DFT results

According to PBEsol, cubic BaTiO3 in Pm-3m has a lowest optical phonon at the zone centre (negative if imaginary) of -176.7 cm⁻¹.
In experiments on unstrained BP (zinc blende, F-43m), the highest zone-centre phonon is 794 cm⁻¹ (300 K, Raman scattering). According to PBE, wurtzite BP (+3% uniaxial strain along [11-20], other dimensions held) (remark: without LO-TO splitting) has a highest zone-center phonon of 780 cm-1.
According to PBEsol, wurtzite GeC has a volume of 11.9 Å³/atom.
At the CHGNet 0.3.0 (machine-learned potential) level, Sr3HfZrO7 in I4mm shows a lowest optical phonon at the zone centre (negative if imaginary) of -88.51 cm⁻¹.
At the PBE level, ZrN in #194 shows a density of states within about 0.2 eV of the Fermi level of 0.370 states/eV per atom and a mean Fermi velocity of 4.610 10⁵ m/s.
According to WC, BiInAg4 in #146 has a volume of 20.2 Å³/atom.
At the PBE level, Mg6Se5Te in #156 shows a lowest optical phonon at the zone centre (negative if imaginary) of 27.86 cm⁻¹, a mean electronic relative permittivity of 4.851 and a long-wavelength refractive index (mean over directions) of 2.203.
According to PBE+D3(BJ), SnMgO2 in P4mm (remark: doubtful) has a hole mass (harmonic mean over directions) of 1.649 m_e.
According to r2SCAN, In6Ag4Rb in #187 has a volume of 24.3 Å³/atom.
At the PBE+D3(BJ) level, VSe2 in #164 (+4.5% shear strain between [11-20] and [1-100]) (remark: doubtful) shows an energy relative to the unstrained cell of 6.601 meV/atom.
At the PBEsol+D3(BJ) level, GaBPSb in P3m1 (remark: without LO-TO splitting) shows a highest zone-center phonon of 685 cm-1.
At the RPBE level, inverse perovskite InTi3C shows a density of states within about 0.2 eV of the Fermi level of 0.663 states/eV per atom.
In the lab, As (R-3m) shows a volume of 21.53 Å³/atom (diffraction). According to r2SCAN, As in Pm-3m has a volume of 19.9 Å³/atom.
At the PBE level, TiHf4CN4 in #160 (-3% biaxial strain in the (10-10) plane) shows a volume of 11.0 Å³/atom.
At the r2SCAN level, Sn2CuAg3 in #71 shows a formation energy of 0.10 eV/atom.
In the lab, unstrained NbNaO3 (Pbcm) shows a volume of 11.92 Å³/atom (diffraction). At the PET-OMat-S (machine-learned potential) level, NbNaO3 in #160 (+3.6% biaxial strain in the (11-20) plane) shows a volume of 13.7 Å³/atom.
According to rev-vdW-DF2, ordered Hg0.5Zn0.5SnO2 in #99 has a formation energy of -1.00 eV/atom.
According to PET-OMat-S (machine-learned potential), La2TiO5 in Pnma (-3% uniaxial strain along [100], other dimensions held) has an energy relative to the unstrained cell of 7.231 meV/atom and a uniaxial stress, positive in tension of -4.944 GPa.
At the SevenNet-0 (machine-learned potential) level, AgPt3Au2 in C2 (-0.8% biaxial strain in the (001) plane) shows an energy relative to the unstrained cell of 1.408 meV/atom and a mean in-plane stress, positive in tension of -1.701 GPa.
According to TPSS, a free-standing 2D crystal of InBiSnTe4 has an electron effective mass of 0.27 m_e.
When MnSb (P63/mmc) is measured, the saturation moment per atom is 1.76 μB (0 K). According to PBEsol, NiAs-type MnSb in #194 has a magnetic moment of 1.57 μB/atom.
At the PET-OMat-S (machine-learned potential) level, GeSi9 in Imm2 shows a formation energy of 0.01 eV/atom.
According to WC, rutile VO2 in #136 (+2.4% biaxial strain in the (001) plane, other dimensions held) has a density of states within about 0.2 eV of the Fermi level of 0.521 states/eV per atom, a spin polarisation near the Fermi level of 93.77 % and a largest spin moment on one atom of 1.020 μB.
At the PBE level, In5AlN3As3 in Cm (+2.25% uniaxial strain along [010]) shows a volume of 20.9 Å³/atom.